First-principles data

TM gives Ruddlesden-Popper Ba2SnO4 [I4/mmm] (-1.6% biaxial strain in the (001) plane) a calculated E$_{gap}$ of 3.0 eV.
v2-sregTM gives cubic Ti$_{2}$CrFe [Fm$\bar{3}$m] a DOS within ~0.2 eV of E$_{F}$ of 1.000 states/eV per atom, a ⟨v$_{F}$⟩ of 3.055 10⁵ m/s, a spin polarisation near the Fermi level of -77.07 % and a maximum site-projected spin moment of 1.726 μ_B.
r2SCAN0 predicts that ScTaO4 [I41/amd] has a calculated E$_{gap}$ of 6.7 eV.
vdW-DF3-opt2 gives Sr2GeO4 [P21/c] a calculated E$_{g}$^dir of 3.676 eV.
r2SCAN+rVV10+SOC gives tetragonal LaPdSn$_{2}$Si [I4mm] an E$_{form}$ of -0.7 eV/atom.
HSE06 gives monoclinic Sc$_{2}$Cu$_{2}$S$_{2}$TeSe [Cm] a max. Γ phonon freq. (computed cell) of 318.3 cm^-1 and a mixing energy relative to ScCuSSe and ScCuSTe in the C2/m structure of 11.11 meV per atom.
In experiments on Mg0.5Zn0.5O (alloy), the band gap is 4.5 eV (film, metastable solid solution). HSE06 gives monoclinic MgZnO$_{2}$ [C2/m] (uniaxial strain ε = -3% along [010]) a calculated E$_{gap}$ of 4.0 eV.
M06-SX gives Ta3Mo [P2/m] a DOS within ~0.2 eV of E$_{F}$ of 0.683 states/eV per atom and a ⟨v$_{F}$⟩ of 6.315 10⁵ m/s.
In experiments on InP (F-43m), the volume is 25.27 Å³/atom (diffraction). TPSS predicts that hexagonal indium(III) phosphide (InP) [P$\bar{6}$m2] has a volume per atom of 22 A^3/atom.
WC predicts that orthorhombic hafnium germanate (HfGeO$_{4}$) [Cmmm] has a directionally averaged hole effective mass (harmonic mean) of 1.715 m_0.
PBEsol predicts that hcp potassium metal [P6$_{3}$/mmc] (remark: without LO-TO splitting) has a highest optical phonon frequency at Γ of 76 cm^-1.
r2SCAN gives chalcopyrite cadmium silicon arsenide a bulk elastic modulus of 69 GPa.
PBEsol predicts that cubic CaMgScIn [F$\bar{4}$3m] has an E$_{form}$ of -0.3 eV/atom.
PBEsol predicts that orthorhombic Cs$_{4}$KClI$_{4}$ [Immm] (remark: doubtful) has a directionally averaged hole effective mass (harmonic mean) of 1.671 m_0.
r2SCAN gives LiTlS [P3m1] an E$_{form}$ of -0.9 eV/atom.
r2SCAN gives TaZnNi [P63/mmc] a DOS within ~0.2 eV of E$_{F}$ of 0.519 states/eV per atom, a ħω_p (directional average) of 4.307 eV, a Drude ħω_p (ab-plane component) of 3.274 eV, a c-axis Drude plasma frequency of 5.849 eV, a direction-averaged resistivity scaling figure of merit (ρ$_{0λ}$) of 12.50 10⁻¹⁶ Ω m² and a basal-plane ρλ of 18.07 10⁻¹⁶ Ω m².